{"formula": "LiGe3AsTe5", "sg": "R3m, No. 160", "xc": "optB86b-vdW", "formation energy [eV per atom]": -0.20}
{"formula": "La4Bi2Te", "sg": "I4/mmm, No. 139", "xc": "DFT (r2SCAN)", "density [g/cm³]": 7.43, "energy above competing phases [meV/atom]": 16, "cohesive energy [eV/atom]": 4.51, "states at Fermi level [per eV per atom]": 0.65}
{"formula": "Sc6RhTe2", "sg": "P-62m, No. 189", "xc": "DFT (r2SCAN)", "remark": "the magnetic order is undecided", "net magnetic moment [μB per atom]": 0.11}
{"formula": "Ti8Rh7Al15", "sg": "Imm2", "xc": "RPBE", "adsorption energy of H by RPBE [eV]": -0.94, "adsorption energy of OH by RPBE [eV]": -1.898, "adsorption energy of H less that of OH by RPBE [eV]": 0.96}
{"formula": "Fe5SiB2", "sg": "I4/mcm", "case": "(103) surface", "xc": "DFT (r2SCAN)", "surface energy [J/m²]": 2.48}
{"formula": "BaPdGa", "sg": "P213, No. 198", "xc": "DFT (r2SCAN)", "volume [Å³ per atom]": 27.3}
{"formula": "MgF2", "sg": "Pa-3", "case": "O on F's site", "xc": "the study of a defect (r2SCAN, along one configuration coordinate)", "width of the defect's emission band at half its height, at 300 K [eV]": 0.98, "defect's Huang-Rhys factor": 52.4}
{"formula": "CdSiAsP", "sg": "I212121, No. 24", "xc": "r2SCAN+rVV10", "density [g/cm³]": 4.59, "energy above competing phases [meV/atom]": 6, "cohesive energy [eV/atom]": 3.42}
{"formula": "Ti3B2", "sg": "P4/mbm, No. 127", "case": "(100) surface", "xc": "DFT (PBEsol)", "work function [eV]": 3.63}
{"formula": "CaSn4Te5", "sg": "I4/mmm, No. 139", "xc": "hybrid DFT (HSE06)", "calculated band gap [eV]": 0.59}
{"formula": "TlInS", "sg": "P31m", "xc": "r2SCAN+rVV10", "shear modulus [GPa]": 14, "Young's modulus [GPa]": 36}
{"formula": "Mo2Te3Se", "sg": "P63/mmc", "xc": "r2SCAN+rVV10", "bulk modulus [GPa]": 41}
{"formula": "HgSnSe", "sg": "Cmme", "xc": "HSE06+D3", "formation energy [eV per atom]": -0.28}
{"formula": "Cu6GeWS8", "sg": "P63mc", "xc": "DFT (r2SCAN)", "calculated band gap [eV]": 1.19}
{"formula": "ordered Mg0.25Zn0.75Te", "sg": "P-43m, No. 215", "xc": "r2SCAN+rVV10", "volume [Å³ per atom]": 29.4}
{"formula": "La7InAl7SbO24", "sg": "P1, No. 1", "xc": "r2SCANh", "density [g/cm³]": 6.55, "energy above competing phases [meV/atom]": 69}
{"formula": "VSi15(CN2)8N16", "sg": "P1, No. 1", "xc": "DFT (r2SCAN)", "density [g/cm³]": 2.30, "energy above competing phases [meV/atom]": 105, "cohesive energy [eV/atom]": 5.91}
{"formula": "SrInAlTe4", "sg": "P4/nbm, No. 125", "xc": "DFT (r2SCAN)", "energy of the cheapest swap of two unlike atoms [eV]": 0.16}
{"formula": "Li2InAlTe4", "sg": "C2, No. 5", "xc": "r2SCAN+rVV10", "calculated band gap [eV]": 2.32}
{"formula": "Bi2ZnO5", "sg": "Pbca, No. 61", "case": "point defect Pd_i", "xc": "the study of a defect in DD-RSH-CAM (in r2SCAN's lattice)", "defect's donor level by DD-RSH-CAM, below the conduction-band bottom [eV]": 0.33, "defect's deepest level by DD-RSH-CAM, from the nearer band edge [eV]": 0.87}
{"formula": "CuAu-type NiPt", "case": "ISPIN = 1", "xc": "DFT (r2SCAN)", "formation energy [eV per atom]": -0.06, "experiment": "Pt0.5Ni0.5 (alloy, Fm-3m): formation enthalpy = -0.09601 eV/atom (298 K, solid solution, from solid Pt and Ni)"}
{"formula": "Mo3Al2C", "sg": "P4132, No. 213", "xc": "DFT (r2SCAN)", "calculated band gap [eV]": 0.00, "experiment": "band gap = 0 eV (a metal, no gap)"}
{"formula": "Zr15WSi16", "sg": "Cm, No. 8", "case": "W in dilute solid solution", "xc": "DFT (r2SCAN)", "heat of solution of the dopant [eV]": 0.67, "heat of solution of the dopant at saturation [eV]": 1.19, "change of volume by one atom of the dopant [Å³]": -9.2, "binding energy of the dopant with a vacancy [eV]": 0.38}
{"formula": "Ti2TaTl", "sg": "Cmcm, No. 63", "case": "(010) surface", "xc": "DFT (r2SCAN)", "work function [eV]": 4.68}